According to PET-OMAD-S (machine-learned potential), hexagonal intermetallic TaRu2 (P-6m2) (remark: without LO-TO splitting) has a highest Γ-point phonon frequency of 244 cm^-1.

At the PBEsol level, MnFeZnAl3 (I4/mmm) (remark: without LO-TO splitting) shows a highest Γ-point phonon frequency of 380 cm^-1.

According to PET-OMat-S (machine-learned potential), cubic intermetallic NiAu7 (Fm-3m) (remark: without LO-TO splitting) has a highest Γ-point phonon frequency of 159 cm^-1.

According to PBEsol, rhombohedral Hg5SSe4 (R3m) (remark: without LO-TO splitting) has a highest Γ-point phonon frequency of 246 cm^-1.

According to PET-MAD-S 1.6+D3(BJ) (machine-learned potential), rhombohedral LaHF2 (R3m) (remark: doubtful: it relaxed to a cell whose proportions differ from the given one's by over 8%; without LO-TO splitting) has a highest Γ-point phonon frequency of 1210 cm^-1.

According to MACE-MPA-0 (machine-learned potential), hexagonal V2InN (vanadium indium nitride) (P6_3/mmc) (remark: without LO-TO splitting) has a highest Γ-point phonon frequency of 392 cm^-1.

At the PET-OMAD-S (machine-learned potential) level, rhombohedral ScBiS3 (scandium bismuth sulfide) (R3c) (-1.6% uniaxial strain along [1-100]) (remark: without LO-TO splitting) shows a highest Γ-point phonon frequency of 332 cm^-1.

According to r²SCAN+D3(BJ), trigonal La2S3 (lanthanum sulfide) (P-3m1) (remark: without LO-TO splitting) has a highest Γ-point phonon frequency of 270 cm^-1.

According to HSE06+D3, orthorhombic AuS2Cl (C222_1) (on the lattice of AuS2Br) (remark: without LO-TO splitting) has a highest Γ-point phonon frequency of 665 cm^-1.

According to LDA, tetragonal intermetallic ScRhAu2 (P4/mmm) (remark: without LO-TO splitting) has a highest Γ-point phonon frequency of 237 cm^-1.

According to MACE-MPA-0 (machine-learned potential), HfVW2 (Cmmm) (remark: without LO-TO splitting) has a highest Γ-point phonon frequency of 225 cm^-1.

According to SevenNet-0 (machine-learned potential), tetragonal YZn5Sb (yttrium zinc antimonide) (P4/mmm) (remark: without LO-TO splitting) has a highest Γ-point phonon frequency of 178 cm^-1.

At the r2SCAN level, TaCo2Al (Fm-3m) (-0.75% biaxial strain in the (001) plane) (remark: without LO-TO splitting) shows a highest Γ-point phonon frequency of 333 cm^-1.

At the LDA level, monoclinic Ag2Pb2S3 (silver lead sulfide) (C2/m) (on the lattice of Na2Pb2S3) (remark: without LO-TO splitting) shows a highest Γ-point phonon frequency of 240 cm^-1.

According to PBEsol, cubic intermetallic TiRh3 (Pm-3m) (-1.5% uniaxial strain along [001]) (remark: without LO-TO splitting) has a highest Γ-point phonon frequency of 229 cm^-1.

According to PBEsol, ferroelectric NbLiO3 (remark: without LO-TO splitting) has a highest Γ-point phonon frequency of 876 cm^-1. Experiment gives NbLiO3 (R-3) a highest zone-centre phonon of 738 cm⁻¹ (powder, Raman scattering).

According to r²SCAN+D3(BJ)-ATM, Li3NbO4 (I4/mmm) (-1.5% biaxial strain in the (110) plane) (remark: without LO-TO splitting) has a highest Γ-point phonon frequency of 708 cm^-1.

At the r2SCAN level, rhombohedral Cd2Hg2Zn3Te7 (cadmium mercury zinc telluride) (R3m) (remark: without LO-TO splitting) shows a highest Γ-point phonon frequency of 189 cm^-1.

According to PBEsol, tetragonal ScBaSiF (P4/nmm) (-1.5% biaxial strain in the (100) plane) (remark: without LO-TO splitting) has a highest Γ-point phonon frequency of 315 cm^-1.

According to MACE-MPA-0 (machine-learned potential), Y2Ag2Ga (Cmmm) (remark: without LO-TO splitting) has a highest Γ-point phonon frequency of 172 cm^-1.

At the HISS level, orthorhombic intermetallic MgPd5 (Cmmm) (at 4.5 GPa) (remark: without LO-TO splitting) shows a highest Γ-point phonon frequency of 266 cm^-1.

According to r2SCAN, tetragonal BeAg2SnTe4 (beryllium silver tin telluride) (I-42m) (+0.75% shear strain between [100] and [001]) (remark: without LO-TO splitting) has a highest Γ-point phonon frequency of 441 cm^-1.

At the r2SCAN level, Y2RuNiZn (Imm2) (+2% biaxial strain in the (001) plane) (remark: without LO-TO splitting) shows a highest Γ-point phonon frequency of 195 cm^-1.

According to r2SCAN, orthorhombic intermetallic TaRh5 (Cmmm) (remark: without LO-TO splitting) has a highest Γ-point phonon frequency of 249 cm^-1.

At the PBEsol level, ZrRu3Si2 (P6/mmm) (remark: without LO-TO splitting) shows a highest Γ-point phonon frequency of 489 cm^-1.

According to PBEsol, Sc2Ni2Si (Immm) (-2.25% biaxial strain in the (001) plane) (remark: without LO-TO splitting) has a highest Γ-point phonon frequency of 436 cm^-1.

According to PET-OMAD-S (machine-learned potential), Sr2Pb4Sb3As (Cm) (remark: without LO-TO splitting) has a highest Γ-point phonon frequency of 145 cm^-1.

According to PBEsol, trigonal SnPb5S5Se (P3m1) (remark: without LO-TO splitting) has a highest Γ-point phonon frequency of 232 cm^-1.

At the HSE06 level, trigonal PdCsO6Br (P312) (on the lattice of CsPdO6I) (remark: without LO-TO splitting) shows a highest Γ-point phonon frequency of 666 cm^-1.

At the HSE06+D3(BJ) level, Ti2SSe2Te (P3m1) (remark: without LO-TO splitting) shows a highest Γ-point phonon frequency of 382 cm^-1.

According to SevenNet-l3i5 (machine-learned potential), rhombohedral intermetallic Ti2CoAl3 (R-3m) (at 2 GPa) (remark: without LO-TO splitting) has a highest Γ-point phonon frequency of 607 cm^-1.

According to PET-OMAD-S (machine-learned potential), half-Heusler PtHfGe (F-43m) (remark: without LO-TO splitting) has a highest Γ-point phonon frequency of 181 cm^-1.